Computed values

| Formula | Space group | System | experiment | Functional | Result |
|---|---|---|---|---|---|
| cubic BAs | F-43m, no. 216 | - | - | r2SCAN | harmonic average of the effective mass of holes over crystal directions 0.219 m_0 |
| GeBi3InTe7 | P3m1, no. 156 | at 3 GPa | - | r²SCAN+rVV10 | average volume per atom 30.4 A^3/atom |
| ZrSSe | - | freestanding sheet, under an in-plane biaxial strain of +2% | - | rSCAN | harmonic average of the effective mass of holes over crystal directions 0.244 m_0; energy relative to the unstrained structure 8.615 meV per atom; mean in-plane 2D stress (positive = tensile) 1.671 N/m |
| ordered W0.5Mo0.5SSe | P3m1, no. 156 | under uniaxial strain of -2% in the [11-20] direction | W0.5Mo0.5SSe (alloy, P63/mmc): optical gap = 1.74 eV (nanostructure, UV-Vis absorbance) | r²SCAN0 | calculated minimum direct energy gap 2.087 eV |
| FePtNi2 | Pmmm | +0.8% biaxial strain in the (001) plane | - | r2SCAN | calculated energy band gap 0.00 eV |
| CdF2 | P4_2/mnm, no. 136 | -2.4% equibiaxial strain in (001) | unstrained CdF2 (Fm-3m): smallest direct gap = 8.4 eV | PBE0@PBE | calculated minimum direct energy gap 5.651 eV |
| ZrSiC2 | P6_3mc, no. 186 | -2.25% uniaxial deformation along [0001], cell otherwise fixed | - | HSE06@PBE | calculated energy band gap 1.63 eV |
| SnP | P-3m1, no. 164 | - | - | r2SCAN | electronic DOS in a window of about ±0.2 eV centered on the Fermi energy 0.177 states/eV per atom; Fermi velocity averaged over the Fermi surface 4.919 10⁵ m/s |